Computed values

We ran r2SCAN meta-GGA on Al3ScC3 (P6_3/mmc) and found that its energy of formation is -0.48 eV/atom.
We ran r2SCAN meta-GGA on H2B2P2O7 (C2) and found that its energy of formation is -1.99 eV/atom.
When cubic perovskite cesium tin fluoride is calculated with an independent-particle absorption spectrum (r²SCAN, shifted to HSE06's gap), the birefringence at 589 nm is 0.000, the refractive index at 589 nm is 2.02 and the computed height of the onset of absorption above the band gap is 0.01 eV.
When CdBaLi2P2 (P3m1) is calculated with the Wannier-Mott model (on r²SCAN's masses and permittivity), the binding energy of the exciton by the Wannier-Mott model is 0.017 eV and the radius of the exciton by the Wannier-Mott model is 47.7 Å.
We ran r²SCAN, from the optical spectrum on In7Nb2C (P-3m1) and found that its plasma energy of the free electrons is 5.18 eV.
When Na4CdAs2 (R-3m) is calculated with HSE06 hybrid DFT, the computed band gap is 1.03 eV.
When Hg2Mn4Sr3P6 (C2/m) is calculated with r²SCAN+rVV10, the energy of formation is -0.81 eV/atom.
We ran r2SCAN meta-GGA on TiS2 (P-3m1) (gap: HSE06, wavelength: 589, thickness: 500) and found that its computed Kane energy of the transition across the least direct gap is 2.01 eV.
We ran r²SCAN+rVV10 on NbRbS3 (P6_3mc) and found that its energy of formation is -1.26 eV/atom.
We ran r2SCAN meta-GGA on Zn2H4C(CO3)(OH)2 (Cmm2) and found that its volume is 10.6 Å³/atom.
We ran DFT (PBEsol) on YbAg4 (Pnma) and found that its mean linear thermal expansion at 300 K in the full quasi-harmonic approximation by PBEsol is 26.0 10⁻⁶/K and its share of the other modes' expansion at 300 K that stiffening modes cancel, by PBEsol is 0.0 %.
We ran HSE06+D3 on InBr (indium(I) bromide) (Cmcm) and found that its volume is 30.7 Å³/atom. When InBr (Cmcm) is measured, the volume is 32.67 Å³/atom (diffraction).
We ran r2SCAN meta-GGA on CuAl2 (copper dialuminide) (Pnma) (wavelength: 633, thickness: 10) and found that its least plasma energy over polarisations is 6.27 eV, its reflectance at 633 nm is 75 %, its plasmonic quality −ε1/ε2 at 633 nm is 0.57, its lightness L* is 89, its redness a* is 0.00 and its yellowness b* is 1.
When Sc2YTe3 (P6_3/mmc) is calculated with r²SCAN, for the best-conducting or the mean polarisation, the energy of the lowest plasmon for the best-conducting or the mean polarisation is 16.83 eV.
We ran HSE06 hybrid DFT on SrTe3 (P-42_1m) and found that its computed least direct gap is 1.51 eV.
We ran r2SCAN meta-GGA on FeGaAs2 (I-42d) and found that its hole mass in the heaviest direction is 13.4 mₑ, its holes' distance to the next band at their edge is 0.67 eV, its electrons' least distance to the next band, among the states near their edge is 0.07 eV and its holes' least distance to the next band, among the states near their edge is 0.17 eV.
We ran r²SCAN+rVV10 on PbSnF4 (lead tin fluoride) (R-3m) and found that its net moment is 0.00 μB/atom.
When CoThBN (P4/nmm) is calculated with r2SCAN meta-GGA, the phonon-limited resistivity at 300 K along the best direction in r2SCAN is 12.98 μΩ cm, the ratio of the highest to the lowest resistivity by direction in r2SCAN is 1.71, the phonon-limited resistivity at 77 K by Ziman's formula in r2SCAN is 1.61 μΩ cm, the rise of the phonon-limited resistivity with temperature at 300 K in r2SCAN is 0.443 % per K, the Drude lifetime of the electrons at 300 K is 12.2 fs and the plasma energy in r2SCAN is 4.72 eV.
When GaBF4 (I-42m) is calculated with r²SCAN+rVV10, the net moment is 0.00 μB/atom.
When BaMg2Tl2 (I4/mmm) is calculated with r2SCAN meta-GGA, the width of the hyperbolic range of photon energy is 0.00 eV, the chroma C* is 10, the lightness L* is 81, the redness a* is 0.00, the yellowness b* is 10 and the least plasma energy over polarisations is 4.27 eV.
We ran DFT (PBEsol) on Al2CuSrSi (I4mm) and found that its product of λ and the phonons' mean square energy is 154 meV² and its logarithmic mean energy of the phonons that couple is 22.4 meV.
When Ni2RhH3 (I4/mmm) is calculated with r2SCAN meta-GGA, the largest atomic moment is 0.23 μB, the magnetisation is 0.17 T, the size of the spin polarisation at Fermi level is 52 % and the lead of parallel spins over the best other order is 2 meV per magnetic atom.
We ran rev-vdW-DF2 on AlPd2I2 (R-3m) and found that its density is 6.64 g/cm³ and its states at Fermi level is 0.33 per eV per atom.
When InZr2NS2 (R-3m) is calculated with r²SCAN+rVV10, the density is 5.45 g/cm³, the energy above competing phases is 93 meV/atom, the cohesive energy is 5.80 eV/atom and the states at Fermi level is 0.28 per eV per atom.
When Mg3Ru2Ge (Fd-3m) is calculated with r2SCAN meta-GGA, the density is 5.75 g/cm³, the cohesive energy is 3.79 eV/atom and the states at Fermi level is 0.473 per eV per atom.
We ran a calculation of effective masses (r²SCAN on HSE06's structure, without spin-orbit coupling) on BaSrBiTaO6 (P21) and found that its hole mass in the lightest direction is 6.40 mₑ, its hole mass in the heaviest direction is 21.72 mₑ, its holes' distance to the next band at their edge is 0.25 eV, its electrons' least distance to the next band, among the states near their edge is 0.11 eV, its holes' least distance to the next band, among the states near their edge is 0.00 eV and its distance from the electrons' edge to the other spin's is 0.00 eV.
When Ca7GeN6 (Pbcn) is calculated with r2SCAN meta-GGA, the energy of formation is -0.98 eV/atom.
When Ni3In2Se2 (R-3m) is calculated with linear response in PBEsol, the electron-phonon coupling λ is 0.31.
When CrAcO3 (Pm-3m) is calculated with r²SCAN+rVV10, the energy of formation is -3.26 eV/atom.
We ran Boltzmann equation in PET-MAD, on a structure that the potential relaxed and DFT didn't on Li2Pd2O3 (Imm2) (temperature: 300) and found that its share of the lattice thermal conductivity that is tunnelling between modes at 300 K by the Boltzmann equation in a learned potential is 2 %, its share of the heat-carrying phonons' scattering that is by four-phonon collisions at 300 K by the Boltzmann equation in a learned potential is 9 % and its free path beyond which half of the heat is carried at 300 K by the Boltzmann equation in a learned potential is 29.8 nm.
When SnS (P213) is calculated with r2SCAN meta-GGA, the mean electron mass is 0.59 m_e. When SnS (orthorhombic, Pnma) is measured, the electron mass is 0.45 m_e (density-of-states).
When CdMgCa (Amm2) is calculated with r2SCAN meta-GGA, the density is 3.76 g/cm³, the energy above competing phases is -4 meV/atom, the cohesive energy is 1.90 eV/atom and the states at Fermi level is 0.49 per eV per atom.